Simulation summary

FeMn3Zn4 (space group P4/mmm, No. 123) (ε_biax = +1% in the (001) plane) was studied in PBE+rVV10L, where its mean density of states in a window of roughly ±0.2 eV centred on EF equals 0.624 states/eV per atom, its spin polarization near the Fermi level equals -38.83 % and its highest spin moment of any atom equals 2.868 μB.
monoclinic O2Zr was studied in HSE06+D3(BJ)-ATM, where its calculated direct band gap equals 5.239 eV. Measurements on it find a smallest direct gap of 5.3 eV (monoclinic, electron energy loss spectroscopy).
HfN3NbZr (space group P-3m1, No. 164) (ε_biax = -3% in the (0001) plane) was studied in PBEsol, where its unit-cell parameter a equals 3.073 Å, its c-axis length equals 15.92 Å, its ρ equals 10.32 g/cm3, its ⟨dNN⟩ equals 2.200 Å, its shortest N–neighbor distance in the first coordination shell equals 2.183 Å and its longest N bond length in the first coordination shell equals 2.260 Å.
Within GLLB-SC, zinc-blende CdS (space group F-43m, No. 216) is found to have a harmonic average of the effective mass of holes over crystal directions of 0.378 m_e. In the lab, CdS (P63mc) shows a hole mass of 0.8 m_e (300 K).
GaB5As6 (space group Pmm2) (-3% uniaxial strain along [001]) was studied in r2SCAN, where its elastic strain energy equals 9.238 meV atom⁻¹ and its σ_uniaxial (tensile > 0) equals -6.396 GPa.
AlO3Y (space group R-3c, No. 167) (ε_biax = +3% in the (0001) plane) was studied in PBE, where its unit-cell parameter a equals 5.464 Å, its c-axis length equals 12.58 Å, its ρ equals 5.019 g/cm3, its ⟨dNN⟩ equals 2.014 Å, its shortest Y–neighbor distance in the first coordination shell equals 2.284 Å and its longest Y bond length in the first coordination shell equals 2.284 Å. Measurements on AlO3Y (orthorhombic, Pnma) find a density of 5.35 g/cm³ (single crystal, undoped).
Within HSE06@PBE, Cd4SeTe3 (space group Pmm2) (-4.5% biaxial strain in the (100) plane) is found to have a calculated direct band gap of 1.079 eV.
Within PBE+D3(BJ), ordered WS1.75Se0.25 (space group Pm, No. 6) (+1% [010] uniaxial strain) is found to have a harmonic average of the effective mass of holes over crystal directions of 0.642 m_e, an elastic strain energy of 1.168 meV atom⁻¹ and a σ_uniaxial (tensile > 0) of 2.256 GPa.